[PET-OMat-S (machine-learned potential)] SrLaCu2Ge12 (I4/mmm), +0.5% (100) biaxial strain: volume per atom = 21 Å3/atom
[r2SCAN] Ta6PdPt (Pm-3): density of states within about 0.2 eV of the Fermi energy = 1.006 states/eV per atom
[GW (G0W0 from r2SCAN)] ScGe2SbTe5 (P3m1), -2% biaxial strain in the (0001) plane: calculated electronic band gap = 0.5 eV
[HSE06] HgAs2 (Pna21): density = 7.064 g/cm^3, average nearest-neighbor distance ⟨d_NN⟩ = 2.479 Å, cell parameter a = 10.34 Å, b = 5.747 Å, lattice parameter c = 5.543 Å, average nearest-neighbor distance at the 4-coordinate Hg site = 2.682 Å
[PET-MAD-S 1.6 (machine-learned potential)] Ca2Sr2SiGe (P-4m2) (remark: without LO-TO splitting): highest Γ-point phonon frequency = 215 cm^-1
[PBEsol] La2Sc3LuO9 (P3m1): ΔE_f = -3.4 eV per atom
[LDA] Bi2TeI (R-3m): ΔE_f = -0.4 eV per atom
[TM] ZrNbCN (Pmma), +0.5% (001) biaxial strain: volume per atom = 12 Å3/atom
[HSE06+D3(BJ)] CuOCl (Pna2_1): volume per atom = 17 Å3/atom
[PBEsol] URh5Al2 (I4/mmm): volume per atom = 14 Å3/atom
[HSE03] TaNbSe (I4mm): density of states within about 0.4 eV of the Fermi energy = 0.506 states/eV per atom
[PBEsol] Mn4CoCu7Al4 (P-43m): density of states within about 0.4 eV of the Fermi energy = 0.460 states/eV per atom, spin polarization around the Fermi energy = -22.84 %, maximum spin magnetic moment on a single atom = 3.205 μ_B
[PBEsol] Ba3GeSe4 (P4/mmm): CBM effective mass = 0.22 m₀
[TM] CsRbHgTe (P4/nmm): calculated electronic band gap = 2.0 eV
[MACE-MPA-0 (machine-learned potential)] Ag2ZnSnS2Te2 (P1): polycrystalline transverse sound velocity = 1.143 km s⁻¹, Debye temperature derived from elastic moduli = 126.3 K
[LDA] MgVS2 (C2/m): volume per atom = 16 Å3/atom
[PBEsol] Sc2MnTeO8 (Cmmm), spins alternating (110) planes: onset energy of strong light absorption (abs. coeff. 10/μm) = 2.488 eV, reflectivity at 589 nm = 23.65 %, real refractive index (589 nm) = 2.839, Im(ñ) at 589 nm = 0.369, real refractive index (193 nm) = 1.823, Im(ñ) at 193 nm = 1.353
[PBEsol] VIr4Ni3 (I4/mmm): volume per atom = 13 Å3/atom
[PBEsol] Ca3Ni8Sn (R3m), at 5 GPa: volume per atom = 14 Å3/atom
[r2SCAN] Sr2Pt3LiSn4 (P-4m2), at the lattice parameters of Sr2Pt3CuSn4: average nearest-neighbor distance ⟨d_NN⟩ = 2.829 Å, average nearest-neighbor distance at the 4-coordinate Li site = 2.683 Å
[HSE06] zirconium germanate (ZrGeO4) (P4/nbm), +2% (001) biaxial strain: volume per atom = 11 Å3/atom [experiment: unstrained ZrGeO4 (I41/a): volume = 10.41 Å³/atom (diffraction)]
[r2SCAN+D4] gamma-MgH2 (Pbcn), -1.6% uniaxial strain along [010]: orientationally averaged effective hole mass (harmonic average) = 1.110 m₀, elastic strain energy = 0.717 meV/atom, stress along the uniaxial loading direction (positive for tension) = -1.315 GPa
[r2SCAN+SOC] Sc5Zn4Al (P4/mmm): volume per atom = 19 Å3/atom
[PET-MAD-S 1.6+D3(BJ) (machine-learned potential)] sodium bismuth sulfide (NaBiS2) (Cmmm): volume per atom = 23 Å3/atom